Simulation summary

We ran DFT-PBEsol on LuSi2NbO8 (I-4m2, No. 119) and found that its enthalpy of formation is -3.06 eV per atom. When the vanadium tungsten oxide VWO5 (Pmn2_1, No. 31) is calculated with DFT-PBEsol, the total magnetic moment per atom is 0.11 μB per atom. We ran PET-OMat-S (machine-learned potential) on the vanadium molybdenum phosphide VMoP2 (P3m1, No. 156) and found that its average volume per atom is 13.9 Å³/atom. When the Ni-Au-Zn compound Ni5AuZn6 (Pmmm, No. 47) (+0.5% uniaxial strain parallel to [100]) is calculated with DFT-PBEsol, the average volume per atom is 12.1 Å³/atom. We ran HSE06@PBE on AlB5N6 (P-6m2, No. 187) and found that its computed lowest direct band-gap energy E_dir is 5.208 eV. We ran DFT-PBEsol on Ca6SnGeO2 (P4/mmm) (P4/mmm order with 67% unlike pairs) and found that its average volume per atom is 21.1 Å³/atom. When the scandium gallium aluminum oxide Sc2GaAlO6 (Cm, No. 8) is calculated with MACE-MPA-0 (machine-learned potential), the average volume per atom is 11.9 Å³/atom. We ran DFT-PBE on CsCl-type MnHg (+1.5% (111) biaxial strain) and found that its lattice parameter along the a axis is 3.334 Å, its theoretical density is 11.45 g cm⁻³, its avg. NN distance r_NN is 2.844 Å, its shortest Mn–neighbor distance in the first coordination shell is 2.844 Å, its longest Mn–neighbour distance in the first coordination sphere is 2.902 Å and its strain perpendicular to the (111) plane is -0.746 %. As measured, unstrained MnHg (α, CsCl type, Pm-3m) has a = 3.318 Å. When CrPS4 (C2/m) (-2.25% biaxial strain in the (001) plane, other dimensions held) is calculated with rev-vdW-DF2, the direction-averaged hole mass m_h (harmonic mean) is 1.069 m_e, the highest spin moment of any atom is 2.738 Bohr magnetons, the strain energy per atom is 9.491 meV atom⁻¹ and the mean biaxial stress (tension positive) is -3.398 GPa. In experiments on CrPS4 (C2/m), the ordered moment is 2.8 μB (for Cr, give or take 0.1, at 3 K, by neutron diffraction, on a powder). When the rubidium scandium copper nitride RbScCuN2 (P-4m2, No. 115) is calculated with DFT-PBE, the total magnetic moment per atom is 0.13 μB per atom. When the indium gallium nitride In3GaN4 (P1, No. 1) (ordered, space group Cm, 42% unlike pairs) is calculated with SevenNet-0 (machine-learned potential), the average volume per atom is 15.0 Å³/atom. When TaSiGe2 (P-4m2, No. 115) is calculated with DFT-PBE, the lowest optical-branch frequency at the BZ center (negative for an imaginary mode) is 16.58 cm^-1. When the calcium nitride Ca2N (R-3m, No. 166) is calculated with DFT (LDA), the electronic density of states near the Fermi level (within about 0.2 eV) is 0.301 states/eV per atom, the mean Fermi speed is 4.522 10⁵ m/s, the direction-averaged Drude plasma frequency is 2.748 eV, the in-plane Drude plasma frequency is 3.286 eV, the intraband plasma energy for polarisation parallel to the c axis is 1.029 eV and the ρ_0λ averaged over transport directions is 31.02 10⁻¹⁶ Ω m². Experiment gives it a plasma energy of 2.78 eV (Drude-Lorentz fit to reflectivity). When the Rh-Cu-Al compound RhCu3Al8 (C2, No. 5) is calculated with SevenNet-0 (machine-learned potential), the lowest optical-branch frequency at the BZ center (negative for an imaginary mode) is 48.69 cm^-1. When rocksalt CdS (Fm-3m, No. 225) (Pmmn before relaxation) is calculated with PBE+D3(BJ), the theoretical density is 6.019 g cm⁻³, the avg. NN distance r_NN is 2.711 Å, the lattice parameter along the a axis is 5.423 Å and the shortest Cd nearest-neighbor distance is 2.711 Å. Measurements on CdS (Fm-3m) find a = 5.464 Å (powder). Measurements on CdS (P63mc) find a density of 4.87 g/cm³. When Ga2NAs (P3m1, No. 156) is calculated with DFT-PBEsol, the electronic density of states near the Fermi level (within about 0.4 eV) is 0.120 states/eV per atom.